Calculated properties

Within DFT (r2SCAN), a neutral Ti monovacancy (3-fold site) in Ti₄SnN₂O in P-6m2, hexagonal (32-atom cell) is found to have an average outward breathing displacement of the defect's nearest neighbours of 0.045 Å and a largest displacement of a host atom of 0.089 Å.

Within PBEsol+DMFT, La₂Ir₃Ni in R-3m, rhombohedral is found to have a theoretical band gap Eg of 0.0 eV.

Within DFT-PBEsol, a neutral Ne interstitial in CdIn2GeO6 in R3 (40-atom cell) is found to have a theoretical width of the largest electronic gap close to EF of 0.993 eV and a theoretical HOMO-LUMO gap of 0.993 eV.

Within hybrid DFT (HSE06), a Pb dopant on a Sb site (site 3 of 3) in La₄Ni₃Sb₈ in Fmm2, orthorhombic (1 in 16) is found to have a substitution energy E_sub of 1.1 eV.

An O dopant on a N site in V₃Ga₂N in P4₁32, cubic (1 in 4) was studied in hybrid DFT (HSE06), where its electronic density of states near the Fermi level (within about 0.4 eV) equals 0.440 states/eV per atom.

Within DFT-PBEsol, Nb₂B₃ in C2/c, monoclinic is found to have an electronic density of states near the Fermi level (within about 0.4 eV) of 0.282 states/eV per atom.

Within HSEsol, φ-AgIn₂ in I4/mcm, tetragonal (remark: doubtful) is found to have an electronic density of states near the Fermi level (within about 0.4 eV) of 0.306 states/eV per atom.

Within MACE-MPA-0+D3(BJ) (machine-learned potential), the (110) surface of Hf2Pt2AlSb in I-42d (4.4 Å film) is found to have a surface energy of 1.9 J/m^2.

Within DFT (r2SCAN), N substituting for S in MnS in Cmc21 (1 in 16) is found to have a total magnetic moment per cell of 1 μ_B and a largest atomic spin magnetic moment of 3.943 μ_B.

Within DFT-PBEsol, HgSnSe in P3m1 is found to have a theoretical band gap Eg of 0.0 eV.

Experiment gives SnS (orthorhombic alpha, Pnma) a smallest direct gap of 1.5 eV. SnS in P212121 was studied in hybrid DFT (HSE06), where its theoretical minimum direct band gap equals 1.954 eV.

Within DFT (r2SCAN), a (100)-oriented ThFe₂Si₂ surface in I4/mmm, tetragonal (8.0 Å film) is found to have a theoretical band gap Eg of 0.0 eV.

Li₃Hg₂In₃Se₆S₂ in P1, triclinic was studied in HISS, where its theoretical band gap Eg equals 2.3 eV.

Within SevenNet-l3i5+D3(BJ) (machine-learned potential), S substituting for Cl in Cs4HClBr2 in P2/m (1 in 4) is found to have a substitution energy E_sub of 2.5 eV.

The (001) surface of Ta2Nb9 in C2/m (6.2 Å film) was studied in DFT-PBEsol, where its work function Φ equals 3.8 eV.

Within DFT-PBEsol, Mn substituting for Sn in Sr3Sn2O7 in Cmcm (1 in 8) is found to have a total magnetic moment per cell of 3 μ_B and a largest atomic spin magnetic moment of 2.515 μ_B.

ordered Zn₀.₉₃₇₅Cd₀.₀₆₂₅S₀.₆₂₅Te₀.₃₇₅ in P3m1, trigonal (far pair) was studied in DFT (r2SCAN), where its pair association energy (negative favors association) equals -0.048 eV.

Within DFT (r2SCAN), a neutral Zr monovacancy (site 2 of 4) in Zr₂B in R3m, rhombohedral (24-atom cell) is found to have an average outward breathing displacement of the defect's nearest neighbours of -0.018 Å and a largest displacement of a host atom of 0.084 Å.

Within vdW-DF, Ba₂AlSnAs in P2₁/m, monoclinic is found to have a volume of 38 Å³/atom.

a (11-20)-oriented Ti₄GaC₂S surface in P-6m2, hexagonal (6.2 Å film) was studied in DFT (r2SCAN), where its surface energy equals 2.4 J/m^2.

Within GFN1-xTB (tight binding), ordered In₀.₂₅Al₀.₂₅Ga₀.₅P₀.₇₅As₀.₂₅ in Pm, monoclinic is found to have a volume of 23 Å³/atom.

Within DFT (LDA), a (100)-oriented Cd₃Se₂Te surface in Imm2, orthorhombic (13.2 Å film) (remark: doubtful: it includes the strain energy of another functional's geometry) is found to have a surface energy of 0.4 J/m^2.

V₅S₄ in I4/m, tetragonal was studied in PBEsol+DMFT, where its largest long-lived d-shell local moment in the paramagnetic state equals 0.204 μ_B, its largest unscreened (instantaneous) d-shell local moment equals 1.840 μ_B and its quasiparticle mass enhancement equals 1.289.

Experiment gives bulk InAs0.4Sb0.6 (alloy, F-43m) an optical gap of 0.1 eV (298 K, approximate composition of gap minimum; may be raised by Moss-Burstein shift, optical absorption). Within DFT-PBEsol, a (010)-oriented ordered InAs₀.₄Sb₀.₆ surface in Cm, monoclinic (9.0 Å film) is found to have a theoretical minimum direct band gap of 0.813 eV.